Simulation summary

## ordered PbHf0.5Zr0.5O3 in P4mm, +0.8% biaxial strain in the (110) plane
SevenNet-l3i5+D3(BJ) (machine-learned potential) results
V/N: 14.7 Å3/atom

## CdYCsN2 in P-4m2
PBEsol results
V/N: 23.9 Å3/atom

## SnWO5 in Pmn21, -3% biaxial strain in the (010) plane
r2SCAN results
V/N: 13.4 Å3/atom

## rutile-type vanadium(II) fluoride, +1% biaxial strain in the (001) plane
WC results
V/N: 12.3 Å3/atom
lab value: unstrained VF2 (P42/mnm): volume = 12.44 Å³/atom (diffraction)